[PET-MAD-S 1.6 (machine-learned potential)] Hf3Nb3CN5 (P2/m): E_form = -1.45 eV per atom
[DFT-LDA] AlB3P4 (Imm2, No. 44) (remark: doubtful: it includes the strain energy of another functional's geometry): E_form = 0.27 eV per atom
[DFT-LDA] AgCLiO3 (Pm, No. 6) (remark: doubtful: it includes the strain energy of another functional's geometry): E_form = -1.44 eV per atom
[DFT (PBEsol)] Cl2F4Rb2W (P4/mmm, No. 123) (remark: doubtful: it includes the strain energy of another functional's geometry): E_form = -1.77 eV per atom
[DFT-LDA] PbSnC2 (P-4m2): E_form = 1.20 eV per atom
[revTPSS] β-B4LaO12Sc3 (R32, No. 155) (remark: doubtful: it includes the strain energy of another functional's geometry): E_form = -3.03 eV per atom
[rev-vdW-DF2] InBN2 (Amm2): E_form = -0.06 eV per atom
[DFT (r2SCAN)] TaCr2 (P63/mmc): E_form = 0.07 eV per atom [measured: TaCr2 (Fd-3m): formation enthalpy -26.99 kJ/mol (298 K, heat capacity combined with earlier thermochemical measurements)]
[DFT (PBE)] AsCoTm (P63/mmc, No. 194): E_form = -0.84 eV per atom
[DFT (PBEsol)] Al3As5Ga3Sb (P3m1, No. 156): E_form = -0.32 eV per atom
[DFT (r2SCAN)] Mo2SSe3 (P3m1, No. 156) (remark: doubtful: it includes the strain energy of another functional's geometry): E_form = -0.79 eV per atom
[LAK] CGe2SnTa2 (I-4m2, No. 119): E_form = 0.26 eV per atom